We ran PET-MAD-S 1.6 (machine-learned potential) on Sn3CGe2 (Cm) and found that its lowest optical phonon at the zone centre (negative if imaginary) is 42.04 cm⁻¹.

We ran GGA-PBE on the gallium nitride GaN (-1.5% equibiaxial strain in (11-20)) and found that its lowest optical phonon at the zone centre (negative if imaginary) is 134.2 cm⁻¹.

We ran GGA-PBE on CdSiNSb (P3m1) and found that its lowest optical phonon at the zone centre (negative if imaginary) is 66.53 cm⁻¹.

We ran GGA-PBEsol on Ba2H3NO6 (P-62m) (+3.6% equibiaxial strain in (0001)) and found that its lowest optical phonon at the zone centre (negative if imaginary) is -35.81 cm⁻¹, its mean electronic relative permittivity is 2.895, its long-wavelength refractive index (mean over directions) is 1.701 and its birefringence (extraordinary less ordinary index) is -0.054. Measurements on unstrained Ba2H3NO6 (P-62m) find a size of the birefringence of 0.08 (at 589.6 nm, retardation in a polarizing microscope).

We ran GGA-PBE on wurtzite BP (+1.5% uniaxial deformation along [11-20]) and found that its lowest optical phonon at the zone centre (negative if imaginary) is 213.9 cm⁻¹.

When RbMgBi intermetallic (P4/nmm) is calculated with GGA-PBEsol, the lowest optical phonon at the zone centre (negative if imaginary) is 52.34 cm⁻¹.

When Pb2CGe (P-4m2) is calculated with PET-OMat-S (machine-learned potential), the lowest optical phonon at the zone centre (negative if imaginary) is 59.63 cm⁻¹.

We ran MACE-MPA-0 (machine-learned potential) on the lead hafnium tin oxide Pb2HfSnO6 (R3m) and found that its lowest optical phonon at the zone centre (negative if imaginary) is -84.75 cm⁻¹.